{"formula": "Cs2Fe3CoF10", "sg": "P-1", "xc": "DFT (r2SCAN)", "maximum spin magnetic moment on a single atom [Bohr magnetons]": 3.690}
{"formula": "NaLiH2", "sg": "P4/mmm", "case": "+2% biaxial strain in the (001) plane", "xc": "PBE+D3(BJ)", "harmonic mean of the directional hole effective masses [m₀]": 0.697, "strain energy E_s [meV/atom]": 1.795, "mean in-plane stress σ_∥ (positive = tensile) [GPa]": 1.371}
{"formula": "cubic silver oxide", "sg": "Pn3̄m", "xc": "DFT-PBE", "remark": "without LO-TO splitting", "highest phonon wavenumber at q = 0 (without LO–TO splitting) [cm⁻¹]": 515, "experiment": "highest zone-centre phonon 540 cm⁻¹ (powder, 300 K, far-infrared absorption)"}
{"formula": "Ru₄PtNi₃ intermetallic", "sg": "P4/mmm", "xc": "DFT (r2SCAN)", "electronic density of states near the Fermi level (within about 0.2 eV) [states/eV per atom]": 1.306}
{"formula": "Li₂TaSbN₄", "sg": "C2/m", "xc": "DFT (LDA)", "atomic volume [Å^3/atom]": 10}
{"formula": "rock-salt tin monophosphide", "sg": "Fm3̄m", "xc": "PET-MAD-S 1.6 (machine-learned potential)", "polycrystalline longitudinal sound velocity [km/s]": 4.667, "transverse elastic wave velocity in the polycrystal [km/s]": 2.643, "Debye temperature from elastic constants [K]": 315.3}
{"formula": "hafnium zirconium niobium oxide (Hf₂ZrNbO₈)", "sg": "Amm2", "xc": "vdW-DF-cx", "remark": "doubtful", "electronic density of states near the Fermi level (within about 0.4 eV) [states/eV per atom]": 0.305}
{"formula": "Ta3WMo4N4", "sg": "P4mm", "case": "+1.5% biaxial strain in the (001) plane", "xc": "DFT (LDA)", "electronic density of states near the Fermi level (within about 0.4 eV) [states/eV per atom]": 0.316}
{"formula": "calcium lead fluoride (Ca₃PbF₈)", "sg": "Cmmm", "case": "(001) biaxial strain, ε = -3%", "xc": "DFT-PBE", "theoretical direct gap E_g,dir [eV]": 5.190}
{"formula": "NaPS₃", "sg": "C2/m", "xc": "DFT-PBE", "remark": "doubtful", "harmonic mean of the directional hole effective masses [m₀]": 1.409}
{"formula": "BaCaLaAsO₆", "sg": "F4̄3m", "xc": "HSE06@PBE", "theoretical direct gap E_g,dir [eV]": 5.189}
{"formula": "ordered SnSe₀.₅Te₀.₅", "sg": "P4/mmm", "case": "under 1.5 GPa", "xc": "DFT (LDA)", "c44 [GPa]": 16.81, "Voigt-Reuss-Hill Poisson ratio ν_VRH": 0.267, "polycrystalline longitudinal sound velocity [km/s]": 3.924, "transverse elastic wave velocity in the polycrystal [km/s]": 2.213, "Debye temperature from elastic constants [K]": 243.0}
{"formula": "LaCuOS", "sg": "P4/nmm", "xc": "DFT-PBEsol", "theoretical density [g/cm^3]": 6.416, "mean NN distance [angstrom]": 2.360, "lattice constant a [angstrom]": 3.936, "unit cell dimension c [angstrom]": 8.370, "mean bond length between the Cu site and its 8 nearest neighbours [angstrom]": 2.581, "experiment": "density 6.14 g/cm³ (measured density), a = 3.996, c = 8.517 Å (diffraction)"}
{"formula": "ordered Sc₀.₅In₀.₅N", "sg": "R3̄m", "case": "(0001) biaxial strain, ε = -2.4%", "xc": "DFT-PBE", "atomic volume [Å^3/atom]": 12}
{"formula": "ordered PtGe₀.₃₇₅Si₀.₆₂₅", "sg": "Pm", "xc": "PET-MAD-S 1.6 (machine-learned potential)", "remark": "without LO-TO splitting", "highest phonon wavenumber at q = 0 (without LO–TO splitting) [cm⁻¹]": 370}
{"formula": "2H-YCuO₂", "case": "under 9 GPa", "xc": "r2SCAN+rVV10", "electron effective mass [m₀]": 0.77}
{"formula": "magnesium cadmium oxide (Mg₅Cd₂O₇)", "sg": "I4/mmm", "xc": "DFT-PBE", "ΔE_f [eV/atom]": -2.1}
{"formula": "ZrAg5", "sg": "F-43m", "xc": "PET-OMat-S (machine-learned potential)", "polycrystalline longitudinal sound velocity [km/s]": 3.990, "transverse elastic wave velocity in the polycrystal [km/s]": 2.061, "Debye temperature from elastic constants [K]": 258.2}
{"formula": "lithium chromium selenide (Li₂CrSe₂)", "sg": "P4̄m2", "xc": "MACE-MPA-0 (machine-learned potential)", "atomic volume [Å^3/atom]": 22}
{"formula": "Pt8GeSi7", "sg": "Pm", "xc": "DFT-PBE", "electronic density of states near the Fermi level (within about 0.4 eV) [states/eV per atom]": 0.253}
{"formula": "zinc-blende mercury selenide", "xc": "DFT-PBEsol", "polycrystalline longitudinal sound velocity [km/s]": 2.966, "transverse elastic wave velocity in the polycrystal [km/s]": 1.331, "Debye temperature from elastic constants [K]": 145.4, "experiment": "Debye temperature 151 K (from elastic constants, 10 MHz pulse-echo elastic constants)"}
{"formula": "calcium lead hafnium oxide (CaPbHf₂O₆)", "sg": "Amm2", "xc": "DFT (r2SCAN)", "harmonic mean of the directional hole effective masses [m₀]": 0.657}
{"formula": "Ta₃CN₂", "sg": "Amm2", "case": "(010) biaxial strain, ε = +0.5%", "xc": "PET-OMAD-S (machine-learned potential)", "atomic volume [Å^3/atom]": 12}
{"formula": "1T-HfSe2", "sg": "P-3m1", "xc": "DFT (LDA)", "atomic volume [Å^3/atom]": 23}